DFT results

the Bethe-Salpeter equation (on r²SCAN's bands) predicts that SnP2S6 in R3 has a lowest singlet exciton binding energy from the Bethe–Salpeter equation of 0.346 eV. r²SCAN+rVV10 with independent particles and HSE06's gap, at 589 nm gives Rb2ZrS3 in Cmcm (gap: HSE06, wavelength: 589, thickness: 500) a refractive index n at 589 nm (below the direct band gap) of 2.23 and a Δn at 589 nm (for hν < direct E_g) of 0.254. r²SCAN+rVV10 predicts that chalcopyrite cadmium germanium arsenide in I-42d has a conduction-band effective mass of 0.03 m_e. Experimentally, it has an electron mass of 0.035 m_e (chalcopyrite, 300 K). DFT-r2SCAN gives Mg2AgGa in Fm-3m a photon-energy span of the hyperbolic band of 0.00 eV, a CIELAB chroma C*_ab of 6, a L* of 92, a color coordinate a* of 1, a b* of 6 and a plasma energy (minimum over polarisation directions) of 7.68 eV. DFT-PBEsol gives CaBN in C2/m an electron-phonon resistivity at 300 K of 24.1 μΩ-cm. r²SCAN+rVV10 predicts that tetragonal AgTmTe2 (remark: 4f levels left out) has a calculated bandgap energy of 1.02 eV. DFT-HSE06 gives KBaSeCl in R3m a calculated minimum direct energy gap of 2.99 eV. r²SCAN+rVV10 gives Mg2ScTaO6 in R3 a net magnetic moment μ of 0.00 μ_B/atom. DFT-r2SCAN gives SbS2 in C2/m a calculated density of 3.66 g/cm^3, an energy above the convex hull of competing phases of 24 meV atom⁻¹ and a cohesive energy of 3.05 eV/atom. r²SCAN+rVV10 predicts that (NO2)AgF4 in P-1 has a calculated density of 3.82 g/cm^3, an energy above the convex hull of competing phases of -26 meV atom⁻¹ and a cohesive energy of 3.03 eV/atom. DFT-r2SCAN gives PbGeBrF3 in P3m1 an average LO phonon energy of 26 meV. DFT-HSE06 predicts that Na3YBi2 in Pmn2_1 has a calculated bandgap energy of 1.06 eV. G₀W₀@r²SCAN (with r²SCAN's spin-orbit coupling added) gives PbTeO3 (lead tellurite) in P2_1/m a minimum vertical band gap from one-shot GW with spin-orbit coupling of 3.93 eV and a smallest vertical gap minus band gap by single-shot GW including spin-orbit effects of 0.31 eV. DFT-r2SCAN predicts that Mg9Se8I2 in P-3m1 has an optical dielectric constant of 5.43. r²SCAN+U+rVV10 gives cubic perovskite TlMnCl3 in Pm-3m a conduction-band effective mass of 0.44 m_e. DFT-r2SCAN predicts that LiTiO2 in I4_1/amd has a net magnetic moment μ of 0.00 μ_B/atom. DFT-r2SCAN predicts that Tl2FeIF4 in P4/mmm has a maximum local moment m_max of 3.94 μ_B, a magnetic polarization J of 0.00 T and an energy of the lowest non-ferromagnetic order relative to the ferromagnetic state of -138 meV per magnetic atom. DFT-r2SCAN gives Cs2Ta3ReO12 in R3m a net magnetic moment μ of 0.00 μ_B/atom. DFT-HSE06 gives PbTa2V2O11 in R-3m a calculated minimum direct energy gap of 4.14 eV. Measurements on PbTa2V2O11 (Cm) find a band gap of 2.24 eV (powder, UV-vis diffuse reflectance). r²SCAN+rVV10 gives SrPtBi in P-6m2 a cell volume per atom of 27.5 Å^3/atom. DFT-HSE06 gives H4BN in Amm2 a calculated minimum direct energy gap of 6.39 eV. HSE06 with spin-orbit coupling gives Sb2Se3 (antimony selenide) in P6_3mc a difference between the direct and fundamental band gaps (HSE06+SOC) of 0.00 eV and an E_g(HSE06) − E_g(HSE06+SOC) of 0.02 eV. a learned potential, at 300 K with vibrations, on a structure that the potential relaxed and DFT didn't gives Ca2Ag2SbAs in P3m1 a vibrationally corrected equilibrium volume at 300 K (machine learning interatomic potential) of 23.50 Å^3/atom. r²SCAN+rVV10 predicts that Ba3N4 in C2 has a cell volume per atom of 24.6 Å^3/atom.